First-principles data

alpha-quartz SiO2 (P3221) by PBE0@PBE => computed energy band gap 8.3 eV [observed: band gap 8.6 eV (XPS valence edge plus core-level electron energy loss onset)]
ferroelectric sodium nitrite, +1.6% [001] uniaxial strain, lateral dimensions fixed by PBEsol => average nearest-neighbor distance 1.567 Å, minimum distance from O to its nearest neighbors 1.267 Å, distance from O to its farthest first-shell neighbor 1.267 Å
SrHgPI (Pmm2), on the lattice of SrHgPBr by PBE => lowest zone-center optical phonon frequency (negative if imaginary) 28.85 cm⁻¹
Sr₂IrVO₆ (I4/m, #87) by PBE (remark: doubtful) => average nearest-neighbor distance 2.065 Å
Mo₃VSe₈ (Pmm2, #25), applied [001]–[010] shear of +4.5% by r2SCAN+D3(BJ) => average nearest-neighbor distance 2.504 Å, minimum distance from Se to its nearest neighbors 2.468 Å, distance from Se to its farthest first-shell neighbor 2.531 Å
HfZrSe4, sheet by PBEsol => E_vac − E_CBM 5.2 eV
InGaS2 (P-6m2) by vdW-DF-cx => lowest zone-center optical phonon frequency (negative if imaginary) 19.20 cm⁻¹
GeBi₂Te₄ (I4̄m2, #119) by PBEsol => ΔHf 0.0 eV per atom [observed: GeBi2Te4 (R-3m): formation enthalpy -149.8 kJ/mol (powder, 298 K, EMF of concentration cells)]
Sc2InGaO6 (R-3), R-3 order with 0% unlike pairs by MACE-MPA-0 (machine-learned potential) => total energy with respect to the R3-ordered phase 4.909 meV atom⁻¹
TiSSe, 2D sheet by PBE => E_vac − E_CBM 5.7 eV
ordered Ga₀.₁₂₅Al₀.₈₇₅P (Pm, #6) by GFN1-xTB (tight binding) => elastic Debye temperature θD 463.9 K
ZrTiPd2Sn2 (P-4m2), at 6 GPa by GW (G₀W₀@PBE) => computed energy band gap 0.6 eV
Au2InSn2Sb (P-4m2) by PBEsol (remark: doubtful) => DOS within ~0.2 eV of EF 0.462 states/eV per atom
alpha-trizinc divanadate, (100) in-plane biaxial strain of +0.8% by r²SCAN => a 6.013 Å, b 11.66 Å, c 8.324 Å, crystal density 4.850 g cm⁻³, average nearest-neighbor distance 1.797 Å, minimum distance from O to its nearest neighbors 1.703 Å [observed: Zn3V2O8 (Cmce): a = 6.088, b = 11.489, c = 8.28 Å (single crystal, single-crystal X-ray diffraction, on the paper's own axes); unstrained Zn3V2O8 (Cmce): density 5 g/cm³]
Ir (iridium), at p = 10 GPa by GFN1-xTB (tight binding) => volume 15 Å^3/atom [observed: Ir (Fm-3m) at ambient pressure: volume 14.15 Å³/atom (diffraction)]
Sb₂PI (P3m1, #156) by optB86b-vdW => DOS within ~0.4 eV of EF 0.437 states/eV per atom
GeSnSe4, sheet by revPBE => E_vac − E_CBM 5.3 eV
WHf₄C₅ (R3̄m, #166) by LDA (remark: doubtful: it includes the strain energy of another functional's geometry) => ΔHf -0.9 eV per atom
RbSbF₆ (rubidium hexafluoroantimonate) (R3̄, #148), lattice parameters set to RbAsF₆ values by LDA => average electron effective mass 0.81 m_0
ordered Hg₀.₂₅Zn₀.₇₅S (P3m1, #156), (0001) in-plane biaxial strain of -1.5% by PBE => average electron effective mass 0.13 m_0
rock-salt NaF (Fm-3m), +2% biaxial strain in the (111) plane by PBE => a 4.738 Å, crystal density 2.624 g cm⁻³, average nearest-neighbor distance 2.369 Å, minimum distance from Na to its nearest neighbors 2.369 Å, distance from Na to its farthest first-shell neighbor 2.369 Å, strain perpendicular to the (111) plane -1.385 % [observed: unstrained NaF (cubic, Fm-3m): density 2.804 g/cm³ (single crystal, 300 K); unstrained NaF (rock salt, Fm-3m): a = 4.629 Å]
Ga₆P₄AsSb (Cm, #8) by r²SCAN => average electron effective mass 0.09 m_0
ScInN2 (R-3m) by LDA => computed energy band gap 1.8 eV
CdZnSn (P-6m2), at 8 GPa by PET-OMat-S (machine-learned potential) => volume 20 Å^3/atom
SrLaAlO4 (I4mm) by r²SCAN => lowest zone-center optical phonon frequency (negative if imaginary) 120.8 cm⁻¹
BaCaTi₂O₆ (P4/mmm, #123), P4/mmm ordering, 67% unlike pairs by LDA => computed energy band gap 1.7 eV
CaCdCoAs₂ (I4̄m2, #119) by PBE => DOS within ~0.4 eV of EF 0.823 states/eV per atom, maximum atom-resolved spin moment 1.408 μB
HfVO₄ (P4/mmm, #123) by revPBE => total magnetic moment per atom 0.2 μ_B/atom
W₂CoAl₅ (P4/mmm, #123) by PBEsol => total magnetic moment per atom 0.2 μ_B/atom
ordered MoS₁.₅Se₀.₅ (P3m1, #156), applied [112̄0]–[0001] shear of +1.2% by PET-OMAD-S+D3(BJ) (machine-learned potential) (remark: without LO-TO splitting) => top zone-centre optical mode 461 cm⁻¹
SrHfO₃ (strontium hafnium oxide) (P4mm, #99) by GW (G₀W₀@LDA) => computed energy band gap 5.8 eV [observed: SrHfO3 (cubic perovskite, Pm-3m): band gap 6.1 eV]
Mn3AuZn2 (Cmmm), +1.6% uniaxial strain along [001], other dimensions held by PBEsol => total magnetic moment per atom 1.6 μ_B/atom